First-principles data

We ran RPA+rSE@PBEsol//r2SCAN+rVV10 on acetic acid adsorbed on Si(100)-(2×1), with one Cl on each dimer atom (molecular adsorption, coverage 0.85 nm⁻²) (remark: not checked against measurements) and found that its adsorption energy (negative if bound) is -0.36 eV.

We ran r2SCAN+rVV10 on one H2 molecule on suspended single-layer h-BN with a tetravacancy (one N plus its three neighbors) whose 6 edge atoms are substituted with O (remark: r2SCAN+rVV10 missed its lab check on the few such cases measured) and found that its transition-state energy ETS for crossing the membrane, relative to the free gas is 0.235 eV, its physisorption energy E_phys (negative if exothermic) is -0.072 eV and its diffusion barrier through the sheet, starting from the physisorption site is 0.31 eV.

We ran rev-vdW-DF2 on the reaction CH3NCH* → CH3NC* + H* on Al-terminated γ-TiAl(110) (remark: this method missed its lab check) and found that its intrinsic activation energy of the surface step, from the adsorbed reactant is 0.25 eV.

We ran r2SCAN+rVV10 on tetragonal (P42/nmc) Hf0.5Zr0.5O2 with Gd on 12.5% of the cation sites and Ta on 12.5% of the cation sites (stress-free, one quasi-random Hf12Zr12Gd4Ta4O64 cell) and found that its cell volume per cation is 33.97 Å3.

When the lithium–nitrogen complex (Li_Zn–N_O) in GaInO4Zn (No. 10) (Ga and Zn ordered in rows, charge +3, C1 symmetry, local vibrational mode: the 3rd highest of 3 found about its light atoms, mainly a stretch of O-Li) is calculated with HSE06 at r2SCAN's lattice (remark: its lab check passed, but had no case like this; further local modes may be missing; may lie within the host's longitudinal optical band), the harmonic vibrational frequency is 749 cm^-1.

When the reaction HCHO* → HCO* + H* on Al-terminated Al3Ti(110) is calculated with harmonic transition-state theory on rev-vdW-DF2 (remark: this method missed its lab check on barriers), the log10 kf(200 °C) in s⁻¹ is 6.2, the log10 kf(300 °C) in s⁻¹ is 7.5, the log10 kf(400 °C) in s⁻¹ is 8.4, the log10(k_rev/s⁻¹) at 300 °C, per site at unit coverages is 10.1 and the log₁₀ of the surface reaction probability per collision from the gas phase at 300 °C is 0.0.

When an adatom of H on free-standing monolayer WSe2 (2H) under 2% biaxial tension is calculated with rev-vdW-DF2, the preferred charge state when the Fermi level lies at the middle of the band gap is 1 e.

When ZrO2:Ba (3.12 cat%) in the monoclinic P21/c phase with compensating V_O on 1.56% of sites (coherent with the (001) plane of the polar phase at -3% biaxial strain, in its own most stable orientation, one SQS supercell (Zr31BaO63)) is calculated with r2SCAN+rVV10, the density is 6.097 g/cm3 and the effective frequency of the polar lattice vibrations is 365 cm^-1.

When tetrakis(ethylmethylamido)hafnium adsorbed on a full inhibitor layer of acetic acid (bound by AcOH + NH2* → C2H3O2* + NH3; 4.3 per nm²) on a-Si3N4 slab terminated by NH2 (4.3 nm⁻²) and NH (4.3 nm⁻²) (in-plane cell area 1.16 nm²) is calculated with transition-state theory on ωB97M-V//r2SCAN+rVV10 (remark: not checked against measurements; crowded by its periodic images; one patch of a glass that a learned potential made; the slab has a lower form; with estimated vibrations), the molecular desorption activation energy from the local Arrhenius slope at 250 °C is 1.01 eV, the 150 °C rate constant for desorption as the intact molecule, as log10(k/s⁻¹) is 8.4, the 250 °C rate constant for desorption as the intact molecule, as log10(k/s⁻¹) is 10.7 and the 350 °C rate constant for desorption as the intact molecule, as log10(k/s⁻¹) is 12.3.

We ran HSE06 (relaxed in HSE06) on V_O defect in amorphous In-Ga-Zn oxide, In/Ga/Zn = 1/4/1 (174-atom supercell, sample 6) (remark: a learned potential made the glass; not checked against measurements; the RPA puts such levels lower in energy) and found that its defect level +2/0 below EC (positive = below the CBM), with each charge state at its minimum-energy site is 0.31 eV.

We ran rev-vdW-DF2 on the reaction Mo(EtCp)2* + O* → Mo(EtCp)* + cyclo[C(CH2CH3)(O)CHCHCHCH]* on Mo(110) (remark: this method missed its lab check; the saddle is only one stage's, and another may be higher; a lower path, on which other bonds change too, may exist; DFT didn't follow the whole path) and found that its barrier height from the separately adsorbed reactants is 2.93 eV.

We ran HSE06 on r2SCAN geometries on an O atom (bonded to 1 In and 2 Ga; 3.13 Å from the defect) at interstitial H (charge -1; as a hydroxyl; nearest metals Ga at 2.6 Å, In at 2.6 Å, In at 2.6 Å, In at 2.7 Å and In at 3.2 Å) in amorphous In-Ga mixed oxide with a molar In-to-Ga ratio of 1:1 (remark: such values missed their lab check; a learned potential made the glass; it may ionize in a larger cell; metals trap two of the electrons, and in HSE06 such forms are almost never as stable as charge +1; the sign means little, as η is near 1) and found that its C_Q(¹⁷O) is 4.25 MHz.

When one extra H2O molecule (intact or dissociated into two OH groups) in amorphous In-Ga-Zn-O (In:Ga:Zn = 1:1:2) (at a site beside a void where it rests at charge 0 as two hydroxyls, with O bonded to Ga at 1.91 Å, In at 2.13 Å, and O bonded to Zn at 1.98 Å, In at 2.21 Å, Fermi level at the conduction band minimum, against water vapour) is calculated with HISS (remark: a learned potential made the glass; not checked against measurements, and a related check on crystals missed; without dispersion; one site in one model; includes a lasting rearrangement of the glass), the defect formation energy, q = 0 is -1.20 eV.

When the reaction O-[C3H9Si]* + Ru(EtCp)2 → O-Ru(EtCp)* + [C3H9Si]EtCp (Ru(EtCp)2 = bis(ethylcyclopentadienyl)ruthenium) at a full inhibitor layer of (dimethylamino)trimethylsilane (bound by SiMe3(NMe2) + H* → SiC3H9* + C2H7N; 3.4 per nm²) on amorphous TiO2 with 4.1 OH per nm² (1.46 nm² cell, gas at 10 Pa) is calculated with transition-state theory on r2SCAN+rVV10 (remark: not checked against measurements; one patch of a glass that a learned potential made; with estimated vibrations), the EA (Arrhenius) for volatile product desorption at 250 °C is 0.97 eV, the log10 of the attempt frequency for desorption of the volatile product in s⁻¹ at 250 °C is 18.1 and the common logarithm of k_des in s⁻¹ for the volatile product at 250 °C is 8.8.

When the reaction Mo(CO)6 → Mo(CO)5* + CO at a full inhibitor layer of (dimethylamino)trimethylsilane (bound by SiMe3(NMe2) + H* → SiC3H9* + C2H7N; 2.7 per nm²) on amorphous Al2O3 surface bearing 7.2 OH groups per nm² (in-plane cell area 1.11 nm²) is calculated with r2SCAN+rVV10 (remark: not checked against measurements; one patch of a glass that a learned potential made; the slab has a lower form), the reaction energy from the separated reactants to the adsorbed products is 1.44 eV.

We ran r2SCAN on an O atom (bonded to 3 Ga; 3.18 Å from the defect) at interstitial H (charge +1; as a hydroxyl; nearest metals Ga at 2.4 Å, Ga at 2.6 Å, Ga at 2.6 Å, Ga at 3.1 Å and Ga at 3.4 Å) in amorphous Ga2O3 (remark: not checked against measurements; a learned potential made the glass; includes a lasting rearrangement of the glass; without the cell's charged background, about 0.2 eV higher per unit of positive charge; with the core hole its sign may differ) and found that its initial-state O 1s binding energy relative to the average for oxygen in the defect-free film is 0.11 eV and its initial-state O 1s core-level shift (CLS) from the same atom's binding energy in the pristine structure is 0.06 eV.

We ran PBE0-D3(BJ) on r2SCAN+rVV10 geometries on the reaction Si-O + NH3 → Si-NH2 + H-O of one molecule with one Si-O bond in amorphous Si2N2O (at one 1.63 Å bond picked for a low transition state, with the attacked Si bonded to 3 O and 1 N, and the leaving O to 2 Si at an angle of 120° to the bond) (remark: a learned potential made the glass; the attacked bond doesn't fully break) and found that its calculated supercell bandgap at the Γ point in the transition state is 6.00 eV and its calculated supercell band gap at Γ in the product state is 5.99 eV.

We ran HSE06-D3(BJ)//r2SCAN+rVV10 on the reaction Co(en)* + 2 Cl* → Co vacancy + CoCl2(en)(g) (en = ethylenediamine) at a top Co atom (originally bonded to 5 Cl) on CoCl2(10-14) (1.49 nm² cell) (remark: not checked against measurements) and found that its E_des(etch product) is 2.71 eV.

When B19 CdMg (lattice constants ordered as b < a < c) is calculated with RPBE, the length of lattice vector a is 5.130 Å, the cell parameter along the b axis is 3.299 Å and the length of lattice vector c is 5.344 Å. Experimentally, CdMg (Pmma) has a = 5.005, b = 3.227, c = 5.277 Å (diffraction, on the paper's own axes).

When a freestanding (101)-oriented rutile SnO2 (P42/mnm) film 6 cation layers thick (HCl coverage of 1 per 27 Å² on each side) is calculated with r2SCAN+rVV10 (remark: not checked against measurements), the mean cation–anion bond length in cation layer 1 (numbered from the surface, average of the two faces) is 2.085 Å, the mean cation–anion bond length in cation layer 2 (numbered from the surface, average of the two faces) is 2.062 Å and the mean cation–anion bond length in cation layer 3 (numbered from the surface, average of the two faces) is 2.061 Å.

We ran scalar-relativistic r2SCAN on the Mo + Hg system (two neutral atoms in free space) (lowest state identified, spin-unrestricted SCF) and found that its ⟨S²⟩(R = 2.6 Å) is 12.01 and its ⟨S²⟩(R = 2.8 Å) is 12.01.

When the step along [1-11] on the (110) surface of MoSi2 (C11b structure, unreconstructed, one layer high, from the vicinal (2 1 -1) surface with terraces 5.9 Å wide, third lowest-energy edge termination in PBEsol at midway chemical potentials, whose least coordinated atom is Mo with 5 neighbours, with 1 fewer Si atom per period than the crystal and its terraces would have, for the Mo atom with 5 neighbours within 3.13 Å) is calculated with PBEsol, the outward displacement from the bulk position normal to the vicinal surface is -0.16 Å, the mean bond-length relaxation (d − d_bulk)/d_bulk is -3.8 % and the centroid of the occupied d-projected DOS with respect to EF is -1.91 eV.

We ran ωB97X-D3(BJ) on the gas-phase reaction between MoOCl3 and H2 yielding the addition product MoH(OH)Cl3 and found that its Hirshfeld charge on Mo in the product is 0.69 e.

We ran ωB97M(2)//PBE0-D3(BJ) on gaseous Cr(dmap)3 (dmap: 1-dimethylamino-2-propoxo) and found that its BS-doublet energy relative to the quartet state is 67.7 kJ mol⁻¹.

We ran optB88-vdW//r2SCAN+rVV10 on the reaction MoO2Cl2 → MoO2Cl* + Cl* on hydroxylated monoclinic ZrO2(-111), with 4.5 bridging OH per nm² (1.33 nm² cell) (remark: r2SCAN+rVV10 missed its lab check on barriers; includes a rearrangement of the surface; other bonds change too) and found that its reaction barrier from the adsorbed state is 0.50 eV.

We ran RPBE on two MnP-type PtSi(010) crystals separated by 7 atomic planes of rock-salt TaN(111) with Ta termination (stack listed bottom to top, 1:4:1 surface unit cells, maximum strain 2.9%, twist between close-packed rows of successive crystals 15° then 15°) (remark: the same calculation in r2SCAN missed its lab check; an idealized interface; a layer is distorted or partly rebuilt) and found that its work of adhesion between the TaN and the upper PtSi is 3.47 J/m2.

When anatase TiO2 with 1 Hf for Ti in 8 formula units ((001) film at +2% biaxial strain, space group P2, the ideal anatase cell's axes a ≤ b) is calculated with PBEsol (remark: not checked against measurements; includes local shifts around the defects), the average Ti polar off-centering along a is 0.009 Å, the b component of the average Ti polar displacement is 0.009 Å and the polar displacement parallel to c averaged over titanium sites is 0.000 Å.

We ran LDA on r2SCAN+rVV10 geometries on a slab model of the monoclinic Hf0.5Zr0.5O2 (001) surface (P21/c, free-standing, 6 cation layers) (alternating Hf/Zr layers, coverage of 1 HF per 27 Å² surface cell on each side) (remark: not checked against measurements; sensitive to the arrangement of H) and found that its absolute electrostatic potential energy difference between the vacuum regions on either side of the slab is 0.09 eV.

We ran rev-vdW-DF2 on Ni(iPr-amd) adsorbed on Ni-terminated δ-Ni2Si(100) (axes b < a < c) (iPr-amd: N,N'-diisopropylacetamidinate) and found that its q_Bader(ads) is -0.57 e, its work function change upon adsorption at one adsorbate per 1.57 nm² is -1.07 eV and its harmonic ν_max of the adsorbate is 3072 cm^-1.

We ran HSE06 + Boltzmann transport with a constant relaxation time on Al2Pd5Y (No. 139) (at the r2SCAN equilibrium geometry) (remark: the same calculation in r2SCAN missed its lab check on Hall coefficients for a constant mean free path; the mean Hall coefficient's sign depends on the scattering that is assumed; so anisotropic that a polycrystal's value can lie far from the mean) and found that its 295 K ordinary Hall coeff. (low field, B along a, − for electrons, + for holes) is -5.48 ×10⁻¹⁰ m³/C, its weak-field ordinary Hall constant at 295 K for a c-axis field (positive if hole-like) is 0.862 ×10⁻¹⁰ m³/C and its 295 K ordinary Hall coeff. (low field, avg. over directions, − for electrons, + for holes) is -3.36 ×10⁻¹⁰ m³/C.

When gaseous BrNO⁺ (doublet, cation of: nitrosyl bromide) is calculated with ωB97X-D3(BJ), the harmonic wave number ν̃ of vibration 1 of 3 in order of increasing energy is 151 cm^-1, the harmonic wave number ν̃ of vibration 2 of 3 in order of increasing energy is 329 cm^-1 and the harmonic wave number ν̃ of vibration 3 of 3 in order of increasing energy is 2351 cm^-1.

When the dissociation step *Si(CH3)2 → *SiCH3 + *CH3 on the (0001) facet of Co is calculated with harmonic transition-state theory on RPBE//rev-vdW-DF2, the log10 kf(200 °C) in s⁻¹ is 5.3, the log10 kf(300 °C) in s⁻¹ is 6.5, the log10 kf(400 °C) in s⁻¹ is 7.4 and the log10(k_rev/s⁻¹) at 300 °C, per site at unit coverages is 7.1.